Task: estimate the GGA-PBEsol result for BiNi (space group P63/mmc) (on the lattice of BiPd).
Answer: density of states within about 0.2 eV of the Fermi level 0.729 states/eV per atom and largest spin moment on one atom 0.000 μB

Task: estimate the SevenNet-l3i5 (machine-learned potential) result for monoclinic Au3BiIn (space group No. 10) ((001)-plane biaxial strain: -3%).
Answer: energy relative to the unstrained cell 1.849 meV/atom and mean in-plane stress, positive in tension -0.128 GPa

Q: What does GGA-PBE give for rhombohedral Mg3O7Zn4 (space group No. 160) ((11-20)-plane biaxial strain: +2%)?
A: The strain normal to the (11-20) plane is -1.549 %.

Task: estimate the HSE03 result for monoclinic Ce3O8Zr (space group No. 12).
Answer: calculated smallest direct gap 3.463 eV

Q: What does SevenNet-0 (machine-learned potential) give for a sheet of tungsten(IV) telluride (WTe2) (biaxially strained in plane by -1.5%)?
A: The energy relative to the unstrained cell is 3.625 meV/atom and the mean in-plane stress, positive in tension is -1.099 N/m.

Q: What does PBE+D3(BJ) give for hexagonal BGaNP (space group No. 187) (fixed AlBNP cell)?
A: The mean distance to the nearest neighbour is 1.823 Å and the mean distance from the Ga site to its 3 nearest neighbours is 1.823 Å.

Q: What does GGA-PBE give for tetragonal CHfNTi (space group No. 123) ((001)-plane biaxial strain: -2%) (remark: without LO-TO splitting)?
A: The top optical phonon is 596 cm-1.

Q: What does r²SCAN give for orthorhombic Ag12AuIn3 (space group No. 47)?
A: The lattice constant a is 4.175 Å, the lattice constant b is 5.913 Å, the lattice constant c is 11.75 Å, the density is 10.51 g/cm³, the mean distance to the nearest neighbour is 2.919 Å and the shortest distance from Ag to its first shell of neighbours is 2.884 Å.

Q: What does GGA-PBE give for α-lithium iodate?
A: The calculated smallest direct gap is 3.748 eV.

Q: What does MACE-MPA-0 (machine-learned potential) give for monoclinic MoO5Zr (space group No. 6) ((010)-plane biaxial strain: -2%)?
A: The energy relative to the unstrained cell is 11.07 meV/atom and the mean in-plane stress, positive in tension is -6.335 GPa.

Q: What does LAK give for orthorhombic GeSiTe8Zr2 (space group No. 47)?
A: The density of states within about 0.4 eV of the Fermi level is 0.549 states/eV per atom.

Task: estimate the GGA-PBEsol result for spinel cadmium thioindate.
Answer: bulk modulus 72 GPa
In the lab, it shows a bulk modulus of 78 GPa (powder, high-pressure X-ray diffraction).